Simulation summary

crystal, space group, system, lab value, method, remark, volume [Å³/atom]
ZrSnSe2S2, P-4, -, -, rSCAN, -, 31.4
Si, Pm-3m, (001) plane strained biaxially by +2.25%, "unstrained Si (Fd-3m): volume 20.02 Å³/atom (300 K, diffraction)", DFT (PBEsol), "doubtful: the k-mesh, or the interpolation on it, may be too coarse", 16.6
PdCo2Pt5Ni2 intermetallic, P2/m, -, -, SevenNet-0 (machine-learned potential), -, 13.9
chalcopyrite MgSiP2, -, -1.5% strain applied along the [110] axis, unstrained MgSiP2 (I-42d): volume 20.65 Å³/atom (diffraction), hybrid DFT (HSE06), -, 20.6
CsAuC2, P42/mmc, -, -, hybrid DFT (HSE06), -, 30.9
La3Au2 intermetallic, I4/mmm, -, -, r²SCAN+SOC, -, 28.4
Mo3Pt5 intermetallic, Pbam, -, -, hybrid DFT (HSE06), -, 15.0
Be1 Mg3 S3 Te1, Amm2, -, -, DFT (r2SCAN), -, 22.7
N1 Te1, P-6m2, -, -, r²SCAN+rVV10, -, 14.9
Pb2CdSn2S5, R-3m, -, -, hybrid DFT (HSE06), -, 24.5
monoclinic RbCN, -, at 0.5 GPa, -, DFT (PBEsol), -, 24.9
zinc blende CdTe, F-43m, -, volume 34.01 Å³/atom (diffraction), MS0, -, 34.8
CsErCdTe3 (cesium erbium cadmium telluride), Cmcm, +0.75% strain applied along the [001] axis, "unstrained CsErCdTe3 (Cmcm): volume 36.59 Å³/atom (293 K, diffraction)", SevenNet-l3i5 (machine-learned potential), -, 39.1
As2 Bi1 Y3, P-3m1, "P3m1-ordered, unlike-pair fraction 17%", -, DFT (PBEsol), -, 25.8
Y2Ta2Rh3, R-3m, -, -, DFT (r2SCAN), -, 21.0
O4 S1 Te1, C2/c, at 4 GPa, -, SevenNet-l3i5+D3(BJ) (machine-learned potential), doubtful: it relaxed to a cell whose proportions differ from the given one's by over 8%, 13.4
MgCd2Sn2Se5 (magnesium cadmium tin selenide), R-3m, "R-3m-ordered, unlike-pair fraction 40%", -, PET-OMAD-S (machine-learned potential), -, 23.5
MgY2Ni4Si3 (magnesium yttrium nickel silicide), P-4m2, (110) plane strained biaxially by +1%, -, DFT (PBEsol), -, 15.3
Ir3Rh3Al2 intermetallic, Pmmm, -, -, DFT-LDA, -, 13.5
Al3Mo2Cu intermetallic, P4/mmm, -, -, DFT (PBEsol), -, 14.6
Sc4Sn3Ge (scandium tin germanide), Pmm2, -2% strain applied along the [001] axis, -, DFT (PBEsol), -, 21.6
TaCo3 intermetallic, P63/mmc, -, TaCo3 (Pm-3m): volume 12.36 Å³/atom (diffraction), EAM (force field), -, 12.2
BiF4 (bismuth fluoride), P1, -, -, r²SCAN+D3(BJ), -, 14.3
MgBeZn2Se4 (magnesium beryllium zinc selenide), I-42m, -, -, rMS-RPBEl, -, 22.7
matlockite-type BaFI, P4/nmm, -, volume 28.74 Å³/atom (diffraction), PET-MAD-S 1.6 (machine-learned potential), -, 29.2
RhNiP (rhodium nickel phosphide), P4/nmm, -, -, DFT (r2SCAN), -, 11.9
GaAlN2 (gallium aluminum nitride), Cm, -, -, DFT (r2SCAN), -, 10.9
As1 Cl3, R-3, -, -, PET-MAD-S 1.6+D3(BJ) (machine-learned potential), -, 30.4
CsLiIrCl6 (cesium lithium iridium chloride), P312, -, -, DFT (PBEsol), -, 29.3
Co4 Ge1 Pt4 Si3, Pm, -, -, PET-OMat-S (machine-learned potential), -, 13.0
HfSn4Se10 (hafnium tin selenide), P-3m1, (0001) plane strained biaxially by -1.5%, -, r²SCAN+D3(BJ), -, 25.6
LaZrNbO6 (lanthanum zirconium niobium oxide), P-31c, -, -, SevenNet-l3i5 (machine-learned potential), -, 14.8